{"compound": "NbS8Sn3", "space_group": "P-6m2", "method": "DFT-PBE", "remark": "doubtful", "density of states within about 0.4 eV of the Fermi level [states/eV per atom]": 0.305}
{"compound": "rock-salt NbC", "space_group": "Fm-3m", "method": "PET-OMat-S (machine-learned potential)", "volume [Å³/atom]": 11.4, "experiment": "volume 11.16 Å³/atom (diffraction)"}
{"compound": "PdTa2S5Se", "system": "sheet", "method": "PW91", "density of states within about 0.2 eV of the Fermi level [states/eV per atom]": 0.147}
{"compound": "Al2CoCu", "space_group": "P4/mmm", "system": "at 8 GPa", "method": "DFT (r2SCAN)", "magnetic moment [μB/atom]": 0.15}
{"compound": "Mg3Se2Te", "space_group": "P-3m1", "method": "DFT-PBEsol", "bulk modulus [GPa]": 59}
{"compound": "AgAl3Co2", "space_group": "P2/m", "method": "PET-OMat-S (machine-learned potential)", "shear modulus (Hill average) [GPa]": 59.21, "Young's modulus (Hill average) [GPa]": 154.5, "Poisson's ratio (Hill average)": 0.305, "longitudinal speed of sound in a polycrystal [km/s]": 5.794, "transverse speed of sound in a polycrystal [km/s]": 3.070, "elastic Debye temperature [K]": 428.9}
{"compound": "rutile (O2Ti)", "system": "at 2.5 GPa", "method": "Buckingham (force field)", "volume [Å³/atom]": 10.0, "experiment": "O2Ti (P42/mnm) at ambient pressure: volume 10.40 Å³/atom (diffraction)"}
{"compound": "CuO3Zn2", "space_group": "P3m1", "method": "DFT-PBEsol", "formation energy [eV/atom]": -1.13}
{"compound": "N2SiZn", "space_group": "R3m", "system": "+3% biaxial strain in the (10-10) plane", "method": "hybrid DFT (HSE06)", "calculated smallest direct gap [eV]": 1.660}
{"compound": "Ta3Nb3Ge2", "space_group": "R32", "system": "+0.75% uniaxial strain along [0001]", "method": "DFT-PBE", "density of states within about 0.2 eV of the Fermi level [states/eV per atom]": 1.213}
{"compound": "ordered Sn0.5Ge0.5S2", "space_group": "P2/m", "system": "+6.75% shear strain between [010] and [001]", "method": "DFT (LDA)", "remark": "doubtful: it includes the strain energy of another functional's geometry", "energy relative to the unstrained cell [meV/atom]": 14.46}
{"compound": "O8SiTi3", "space_group": "P2/m", "system": "-3.6% biaxial strain in the (001) plane", "method": "GW (G0W0 from PBE)", "calculated smallest direct gap [eV]": 3.389}